* Ti2ZrYP2 [No. 107]: HSE06 calculated band gap Eg 0.0 eV
* Ca2SCl2 [No. 166]: r2SCAN+D3(BJ) calculated density 2.382 g cm⁻³, mean nearest-neighbor separation 2.752 Å, length of lattice vector a 4.042 Å, length of lattice vector c 27.06 Å, average nearest-neighbor distance at the 6-coordinate Ca site 2.790 Å
* AlZn2NaSe3S [No. 8]: PBEsol static k value 9
* Cu2NaKSe2 [No. 164]: r2SCAN maximum zone-centre vibrational frequency of the computational cell 216.2 cm⁻¹
* TaVC2 [No. 166]: r2SCAN calculated density 10.54 g cm⁻³, mean nearest-neighbor separation 2.144 Å, length of lattice vector a 3.068 Å, length of lattice vector c 14.84 Å, average nearest-neighbor distance at the 6-coordinate V site 2.128 Å
* B5P3Sb2 [No. 160], under biaxial strain of +3% in the (0001) plane, other dimensions fixed: HSE06 calculated minimum direct energy gap 1.522 eV, E_strain 27.05 meV atom⁻¹, average in-plane stress (σxx + σyy)/2 (tensile > 0) 9.626 GPa
* HfAg2Sr2Se5 [No. 12]: r2SCAN polycrystalline shear wave velocity 2.055 km s⁻¹, θD^el 233.1 K
* KNa2SbS2Se2 [Fmm2]: PET-OMAD-S+D3(BJ) (machine-learned potential) average volume per atom 24 A^3/atom
* Ga6In2Se7S [No. 156], under biaxial strain of +1% in the (0001) plane, other dimensions fixed: HSE06+D3(BJ) calculated band gap Eg 1.4 eV
* Sc4N3 [Pm-3m]: PBEsol lowest ω_opt(Γ) (< 0 if imaginary) 239.7 cm⁻¹, λ 0.247, electron MFP at room temperature 5.871 nm
* WYBaNaO6 [No. 216]: r2SCAN E_form -3.0 eV/atom
* RuTa5 [No. 12], +1.5% strain applied along the [010] axis: PBEsol lowest ω_opt(Γ) (< 0 if imaginary) 119.5 cm⁻¹
* CoRu3La2 [No. 166]: PBEsol lowest ω_opt(Γ) (< 0 if imaginary) 47.78 cm⁻¹
* TiAgAl6 [P4/mmm]: PBEsol density of states N(E) averaged over approximately EF ± 0.2 eV 0.598 states/eV per atom
* CaSrLi2Sb2 [No. 164]: LDA (remark: doubtful: it includes the strain energy of another functional's geometry) E_form -1.0 eV/atom
* Al2InNAs2 [No. 156], -1.5% equibiaxial strain in (0001): r2SCAN length of lattice vector a 3.801 Å, length of lattice vector c 9.440 Å, calculated density 4.677 g cm⁻³, mean nearest-neighbor separation 2.196 Å, minimum distance from As to its nearest neighbors 2.381 Å, d_max from As to its first coordination shell 2.618 Å
* Fr2CsH3 [I4/mmm]: PBEsol lowest ω_opt(Γ) (< 0 if imaginary) 23.26 cm⁻¹, average ε∞ 3.639, orientationally averaged refractive index in the long-wavelength limit 1.908, Δn (ne − no) -0.004
* Sn2O3 [No. 14], -2.25% equibiaxial strain in (001): PBEsol E_strain 9.112 meV atom⁻¹, average in-plane stress (σxx + σyy)/2 (tensile > 0) -4.748 GPa
* SO2 [P21], at 3 GPa: LDA (remark: doubtful: it relaxed to a cell whose proportions differ from the given one's by over 8%) average volume per atom 13 A^3/atom [experiment: SO2 (Aea2) at ambient pressure: volume = 18.45 Å³/atom (143 K, diffraction)]
* Co7Rh [No. 225]: r2SCAN E_form 0.0 eV/atom
* AuInTe2 [P1], -1.6% biaxial strain in the (001) plane: r2SCAN d_max from In to its first coordination shell 2.916 Å, (001) out-of-plane strain 1.323 %
* SnSi3 [No. 59]: GFN1-xTB (tight binding) average volume per atom 24 A^3/atom
* Sn5C4Si3 [No. 156]: PBEsol density of states N(E) averaged over approximately EF ± 0.4 eV 0.282 states/eV per atom
* Ir3Rb2CsS6 [No. 8]: PBEsol polycrystalline shear modulus in the Voigt-Reuss-Hill approximation 41.01 GPa, Hill-averaged Young's modulus 104.5 GPa, maximum zone-centre vibrational frequency of the computational cell 374.6 cm⁻¹, E_mix (ref. CsIrS2 and RbIrS2, both R3m) 3.291 meV atom⁻¹, νH 0.274, longitudinal acoustic velocity (polycrystalline average) 4.319 km s⁻¹
* MgO [No. 136]: GW (G0W0 from r2SCAN) calculated band gap Eg 6.0 eV [experiment: MgO (Fm-3m): band gap = 7.8 eV]
* Zr3S3Se2Te [No. 156], -0.8% equibiaxial strain in (0001): r2SCAN+D3(BJ) density of states N(E) averaged over approximately EF ± 0.2 eV 0.183 states/eV per atom, E_strain 1.376 meV atom⁻¹, average in-plane stress (σxx + σyy)/2 (tensile > 0) -1.006 GPa
* AuSnAs [C2]: HSE06 average volume per atom 25 A^3/atom
* Ca2LaBiO6 [R-3]: r2SCAN E_form -2.6 eV/atom
* Co3Ni2Cu [No. 123]: HSE06 E_form -0.1 eV/atom
* Ga4AsPSb2 [No. 82], +0.5% strain applied along the [100] axis: HSE06 calculated band gap Eg 1.2 eV
* InPtNb [No. 216]: LDA average volume per atom 19 A^3/atom
* Cu2SiS3 [No. 36], -3% equibiaxial strain in (001): PBEsol (remark: without LO-TO splitting) top zone-centre optical mode 570 cm⁻¹